DFT results

Crystal	Symmetry	System	Method	Remark	Result	experimental value
KV<sub>4</sub>Mn<sub>3</sub>O<sub>12</sub>	P1, no. 1	-	r2SCAN meta-GGA	-	magnetic moment 0.9 μB per atom	-
Al<sub>4</sub>HfZrC<sub>5</sub>	R3m, no. 160	-	PET-OMat-S (machine-learned potential)	-	stiffness matrix element C44 128.4 GPa	-
KScTi2O6	P4/mmm	-	DFT-LDA	-	hole eff. mass (directional harmonic avg.) 1.069 m_0	-
Pb2TiSnO6	P4/mmm	P4/mmm order with 67% unlike pairs	PET-MAD-S 1.6 (machine-learned potential)	-	volume per atom 13 Å³ per atom	-
BaCd2P2	P-3m1	-0.5% biaxial strain in the (11-20) plane	r2SCAN meta-GGA	-	average electron effective mass 0.15 m_0	-
SnSi<sub>2</sub>Ge<sub>3</sub>	C222, no. 21	(001)-plane biaxial strain: +2%, cell clamped out of plane	DFT (PBEsol)	-	average of the two in-plane principal stresses (tension taken as positive) 2.969 GPa	-
VBC	P-6m2, no. 187	at the lattice parameters of MoBC	DFT-LDA	-	mean NN distance 1.887 Å; mean bond length between the V site and its 12 nearest neighbours 2.438 Å	-
PbSc<sub>2</sub>B<sub>2</sub>S<sub>7</sub>	R32, no. 155	-	vdW-DF-cx	-	theoretical VBM–CBM gap 2.1 eV	-
Li2AuSn	F-43m	-	PET-MAD-S 1.6 (machine-learned potential)	-	volume per atom 17 Å³ per atom	volume 16.68 Å³/atom (diffraction)
Sn<sub>3</sub>TiS<sub>4</sub>Se<sub>4</sub>	P3m1, no. 156	-	PBE+D3(BJ)	-	heat of formation -0.6 eV per atom	-
NbSTe	P-6m2, no. 187	at the lattice parameters of TiSTe	rVV10	-	mean NN distance 2.680 Å; mean bond length between the Nb site and its 6 nearest neighbours 2.680 Å	-
WMo2Si6	C222	-2% uniaxial strain along [100]	DFT (PBEsol)	-	unit-cell edge length a 4.486 Å; lattice parameter b 7.941 Å; unit-cell edge length c 6.614 Å; ρ<sub>calc</sub> 7.671 g/cc; mean NN distance 2.559 Å; shortest bond length from Si to its first coordination sphere 2.554 Å	-
Li<sub>2</sub>BiNbO<sub>6</sub>	R-3, no. 148	at p = 4 GPa	PET-OMat-S (machine-learned potential)	-	volume per atom 11 Å³ per atom	-
RhCu<sub>3</sub>	Cmmm, no. 65	-0.75% equibiaxial strain in (001)	PET-OMAD-S (machine-learned potential)	-	energy relative to the unstrained structure 1.160 meV per atom; average of the two in-plane principal stresses (tension taken as positive) -2.074 GPa	-
Li<sub>3</sub>Cr<sub>2</sub>O<sub>5</sub>	Cm, no. 8	-	PBE+U	-	magnetic moment 0.5 μB per atom	-
MoW<sub>3</sub>S<sub>8</sub>	Imm2, no. 44	ε = +2.4% along [001], all other strain components zero	PBE+D3(BJ)	-	theoretical E<sub>g</sub>^dir 1.532 eV	Mo0.25W0.75S2 (alloy, P63/mmc): optical gap 1.9 eV (1 layer, reflectance contrast at room temperature)
BaZrTe<sub>3</sub>	P6<sub>3</sub>/mmc, no. 194	-	PET-OMat-S (machine-learned potential)	-	heat of formation -1.2 eV per atom	-
Mo<sub>3</sub>VS<sub>7</sub>Se	Cm, no. 8	at p = 6 GPa	PBE+D3(BJ)	doubtful	DOS within ~0.4 eV of E<sub>F</sub> 0.246 states/eV per atom	-
Ba3SrTe4	Pm-3m	+2% uniaxial strain along [110]	HSE06@PBE	-	theoretical E<sub>g</sub>^dir 2.140 eV	-
delafossite AgTaN2	R-3m	-	TPSS	doubtful: it includes the strain energy of another functional's geometry	heat of formation -0.4 eV per atom	-
klockmannite CuSe	-	(0001)-plane biaxial strain: +3%, cell clamped out of plane	PBE+D4	-	DOS within ~0.4 eV of E<sub>F</sub> 0.399 states/eV per atom	-
NaPbI<sub>3</sub>	Pm-3m, no. 221	-	DFT (PBEsol)	-	heat of formation -0.9 eV per atom	-
KLaTiO4	P4/nmm	+0.8% biaxial strain in the (001) plane	r2SCAN meta-GGA	-	volume per atom 14 Å³ per atom	unstrained KLaTiO4 (P4/nmm): volume 14.20 Å³/atom (298 K, diffraction)
Fe<sub>4</sub>CoPd<sub>5</sub>	P4/mmm, no. 123	-	AM05	-	theoretical VBM–CBM gap 0.0 eV	-
PbZnSSe	R3m	-	DFT (PBEsol)	doubtful: the cell is unstable against strain in DFT	stiffness matrix element C11 69.24 GPa; stiffness matrix element C12 55.32 GPa; stiffness matrix element C13 17.60 GPa; stiffness matrix element C33 22.17 GPa; stiffness matrix element C44 -3.28 GPa	-
Ga<sub>3</sub>P<sub>2</sub>Sb	P3m1, no. 156	-	DFT-LDA	-	DOS within ~0.2 eV of E<sub>F</sub> 0.037 states/eV per atom	-
Cd3Hg2S2Te3	Cm	-	PET-OMat-S (machine-learned potential)	-	G<sub>VRH</sub> 14.17 GPa; Young's modulus E in the Hill approximation 37.89 GPa	-
Sc2Ir5NiB2	P4/mbm	-	DFT (PBE)	-	unit-cell edge length a 9.378 Å; unit-cell edge length c 3.026 Å	a = 9.221, c = 3.095 Å (298 K)
ZrSe<sub>2</sub>	P-3m1, no. 164	-	rev-vdW-DF2	-	G<sub>VRH</sub> 23.71 GPa; Young's modulus E in the Hill approximation 57.73 GPa; stiffness matrix element C11 113.2 GPa; stiffness matrix element C12 23.50 GPa; stiffness matrix element C13 9.19 GPa	-
Al<sub>6</sub>PAs<sub>5</sub>	P3m1, no. 156	-	revPBE+D3	-	average electron effective mass 0.33 m_0	-
Ba3ZrSn2O9	P4/mmm	at 4 GPa	PET-OMat-S (machine-learned potential)	-	volume per atom 14 Å³ per atom	-
HfN	P6<sub>3</sub>/mmc, no. 194	uniaxially strained by +2.4% along [0001]	DFT (PBEsol)	without LO-TO splitting	highest phonon wavenumber at q = 0 (without LO–TO splitting) 628 cm⁻¹	-